| compound | space group | system | experiment | method | remark | bulk modulus K [GPa] |
|---|---|---|---|---|---|---|
| PtVSi | F-43m | on the lattice of VRuSi | - | GGA-PBEsol | - | 236 |
| Fe | Fm-3m | - | Fe (α, Im-3m): bulk modulus = 170 GPa | r²SCAN | doubtful | 315 |
| chalcopyrite InAgTe2 | - | - | bulk modulus = 34.01 GPa (powder) | r2SCAN+D3(BJ) | - | 44 |
| TiCo6SiGe5 | P6mm | - | - | SevenNet-l3i5 (machine-learned potential) | - | 176 |